First-principles data

| Crystal | Symmetry | System | Theory | Result | measured |
|---|---|---|---|---|---|
| GeNb2Si3Ta2 | Pm, #6 | -1.5% biaxial strain in the (001) plane | TPSS | average DOS within approximately ±0.2 eV of the Fermi level 0.355 states/eV per atom | - |
| LiYVO4 | P4/nmm | - | PBE+U | largest atomic spin magnetic moment 0.980 Bohr magnetons | - |
| AlB2-type zirconium boride | - | -3.6% biaxial strain in the (0001) plane | PBE | unit-cell parameter a 3.054 Å; c-axis lattice parameter 3.609 Å; density 6.427 g/cm3; mean nearest-neighbour (NN) spacing 2.017 Å; shortest B–neighbor distance in the first coordination shell 1.763 Å; longest center-to-vertex distance in the B coordination polyhedron 1.763 Å | unstrained ZrB2 (P6/mmm): a = 3.169, c = 3.53 Å; unstrained ZrB2 (hexagonal, P6/mmm): density 6.09 g/cm³ (from X-rays) |
| Ni2Pt | Immm, #71 | - | PBEsol | magnetization M 0.58 μB/atom | - |
| CuGaSSe | P3m1, #156 | -1% biaxial strain in the (11-20) plane | PBE | out-of-plane strain normal to (11-20) 1.096 % | - |
| EuAl2Te4 | P4/nbm | - | PBE+U | mean atomic volume 33.6 Å3/atom | - |
| CoPt3Si4 | Pm, #6 | +1% biaxial strain in the (001) plane | PBEsol | average DOS within approximately ±0.2 eV of the Fermi level 0.264 states/eV per atom; E_strained − E_unstrained 2.880 meV per atom; avg. in-plane stress (+ = tension) 3.269 GPa | - |
| MoSe4W | P-6m2, #187 | -0.75% uniaxial strain along [0001] | PBE+D3(BJ) | E_strained − E_unstrained 0.287 meV per atom; uniaxial tensile stress (negative in compression) -0.523 GPa | - |
| LiAgCl2 | R-3m | - | PBEsol | mean atomic volume 18.4 Å3/atom | - |
| MnFePd | P3m1 | on the lattice of MnFeCo | LDA | average DOS within approximately ±0.2 eV of the Fermi level 1.031 states/eV per atom; ⟨vF⟩ 3.732 10⁵ m/s | - |
| Pb5Se3Te2 | C2/m, #12 | -0.5% biaxial strain in the (001) plane | GFN1-xTB (tight binding) | mean atomic volume 27.3 Å3/atom | - |
| IrCu2Al | R3m | - | PBEsol | mean atomic volume 12.7 Å3/atom | - |